cotunnite HfO2 [Pnma], +2.4% biaxial strain in the (001) plane, other dimensions held by DFT-PBEsol (remark: without LO-TO splitting) → highest optical phonon frequency at Γ 661 cm⁻¹ [experiment: unstrained HfO2 (P21/c): highest zone-centre phonon = 773 cm⁻¹ (Raman scattering)]
barium strontium hafnium oxide BaSrHf2O6 [R3] by DFT-r2SCAN (remark: without LO-TO splitting) → highest optical phonon frequency at Γ 673 cm⁻¹
CaMgPb intermetallic [P4/nmm], under 2 GPa by DFT-HSE06 (remark: without LO-TO splitting) → highest optical phonon frequency at Γ 270 cm⁻¹
high-temperature tetragonal NbPO5, ε_biax = +1.6% in the (100) plane, all other strains zero by DFT-r2SCAN (remark: without LO-TO splitting) → highest optical phonon frequency at Γ 1152 cm⁻¹
GaCl [C2/m] by r²SCAN+D3(BJ) (remark: without LO-TO splitting) → highest optical phonon frequency at Γ 321 cm⁻¹
cadmium nickel silicide Cd2Ni3Si [R-3m] by DFT-PBEsol (remark: without LO-TO splitting) → highest optical phonon frequency at Γ 402 cm⁻¹
scandium yttrium aluminum nitride Sc2YAl2N5 [R3m] by DFT-HSE06 (remark: without LO-TO splitting) → highest optical phonon frequency at Γ 737 cm⁻¹
PbSi5C6 [Pmm2] by GFN1-xTB (tight binding) (remark: without LO-TO splitting) → highest optical phonon frequency at Γ 839 cm⁻¹
Mg1 P1 Sb3 Si2 Zn1 [P1], +0.8% uniaxial strain parallel to [001] by PET-MAD-S 1.6+D3(BJ) (machine-learned potential) (remark: without LO-TO splitting) → highest optical phonon frequency at Γ 429 cm⁻¹
HfNbSnC [P-3m1] by DFT-PBEsol (remark: without LO-TO splitting) → highest optical phonon frequency at Γ 633 cm⁻¹
Ni2AlGa intermetallic [P4/mmm], lattice fixed to that of Pd2AlGa by DFT-PBEsol (remark: without LO-TO splitting) → highest optical phonon frequency at Γ 207 cm⁻¹
francium silver chloride Fr2Ag3Cl5 [C2/m], lattice fixed to that of Fr2Na3Cl5 by DFT-PBEsol (remark: without LO-TO splitting) → highest optical phonon frequency at Γ 188 cm⁻¹
Bi4 Ge1 Te7 [P-3m1] by DFT (LDA) (remark: without LO-TO splitting) → highest optical phonon frequency at Γ 151 cm⁻¹
Ba4Hf3O10 [I4/mmm] by r²SCAN+D3(BJ) (remark: without LO-TO splitting) → highest optical phonon frequency at Γ 718 cm⁻¹
MgCN2 [R-3m], -3% uniaxial strain along [11-20] by DFT-r2SCAN (remark: without LO-TO splitting) → highest optical phonon frequency at Γ 2188 cm⁻¹
platinum silicide PtSi [Pm-3m] by rev-vdW-DF2 (remark: without LO-TO splitting) → highest optical phonon frequency at Γ 92 cm⁻¹
Ge1 Rb2 Se1 Te1 [P21/m] by DFT-r2SCAN (remark: without LO-TO splitting) → highest optical phonon frequency at Γ 256 cm⁻¹
F1 H2 Mg1 Rb1 [P4/mmm], +2.25% uniaxial strain parallel to [110] by PBEsol+D4 (remark: without LO-TO splitting) → highest optical phonon frequency at Γ 1071 cm⁻¹
Cd1 Cl2 F2 Rb2 [I4/mmm] by WC (remark: without LO-TO splitting) → highest optical phonon frequency at Γ 329 cm⁻¹
barium platinum oxide Ba2PtO4 [Pbam] by vdW-DF-cx (remark: without LO-TO splitting) → highest optical phonon frequency at Γ 551 cm⁻¹
chalcopyrite AgInS2 [I-42d] by HISS (remark: without LO-TO splitting) → highest optical phonon frequency at Γ 349 cm⁻¹
BaPt3 [R-3m], -3% uniaxial strain along [11-20] by DFT-PBEsol (remark: without LO-TO splitting) → highest optical phonon frequency at Γ 195 cm⁻¹
hafnium zirconium vanadium germanide HfZr3V4Ge4 [I4mm] by DFT-PBEsol (remark: without LO-TO splitting) → highest optical phonon frequency at Γ 316 cm⁻¹
3R-CuAlO2, (11-20) biaxial strain, ε = -3% by DFT-r2SCAN (remark: without LO-TO splitting) → highest optical phonon frequency at Γ 846 cm⁻¹ [experiment: unstrained CuAlO2 (delafossite 3R, R-3m): highest zone-centre phonon = 773 cm⁻¹ (powder, 300 K, Raman spectroscopy)]